Simulation summary

| compound | space group | system | functional | remark | result | measured |
|---|---|---|---|---|---|---|
| Fe3Se4 | Fd-3m | - | r2SCAN meta-GGA | not the ground state | net moment 1.4 μB per atom | Fe3Se4 (C2/m): saturation moment per atom 0.09857 μB (experimental value quoted from Adachi 1961) |
| RuW3Ni2Ag2Al8 | Fmmm | using the RuW3Ni2Cu2Al8 cell parameters | DFT (PBEsol) | - | bulk modulus 205 GPa | - |
| copper(I) tetracyanoborate | P-43m | under biaxial strain of -2% in the (110) plane | B3LYP | doubtful: the step to a band edge, which was taken from another method's bands, may not hold here | calculated band gap 5.1 eV | - |
| sodium chloride | R3m | +3% biaxial strain parallel to (11-20), zero out-of-plane strain | r2SCAN meta-GGA | - | mean electron mass 0.50 electron masses | - |
| lithium hexafluoroplumbate | P-31m | - | SevenNet-0 (machine-learned potential) | - | lowest optical phonon at the zone centre (negative if imaginary) 132.3 cm⁻¹ | - |
| Ta2MoCoIr2Si3 | Amm2 | - | MACE-MPA-0 (machine-learned potential) | - | bulk modulus 252 GPa | - |
| Mg2Hg2S3Se | R3m | - | PET-OMat-S (machine-learned potential) | - | lowest optical phonon at the zone centre (negative if imaginary) 21.50 cm⁻¹ | - |
| AgSbSn | R-3m | - | PET-OMat-S (machine-learned potential) | doubtful: it relaxed to a cell whose proportions differ from the given one's by over 8% | bulk modulus 54 GPa | - |
| C14H16Cu2N8S4 | P-1 | - | CHGNet 0.3.0+D3(BJ) (machine-learned potential) | - | volume 10 Å³ per atom | volume 11.05 Å³/atom (100 K, diffraction) |
| Mo4S6TeSe | P1 | - | rev-vdW-DF2 | - | energy of formation -0.9 eV per atom | - |
| Na2Co2TeO6 | C2/m | - | HSE06 hybrid DFT | - | net moment 0.5 μB per atom | - |
| H2CdF4 | C2/m | - | DSH | - | calculated smallest direct gap 10.41 eV | - |
| Hf4CrC2N3 | I4mm | - | HSEsol | not the ground state | density of states within about 0.2 eV of the Fermi level 0.169 states/eV per atom; spin polarisation near the Fermi level -2.56 %; largest spin moment on one atom 2.573 μB | - |
| Fe3CoNi8 intermetallic | Cmmm | under biaxial strain of +1% in the (001) plane | mBEEF | - | net moment 1.4 μB per atom | - |
| barium iridium zinc selenide Ba2IrZnSe6 | Fm-3m | - | MACE-MPA-0 (machine-learned potential) | without LO-TO splitting | top optical phonon 197 cm⁻¹ | - |
| BaSrIn4O8 | Pm | - | SevenNet-l3i5 (machine-learned potential) | - | volume 16 Å³ per atom | - |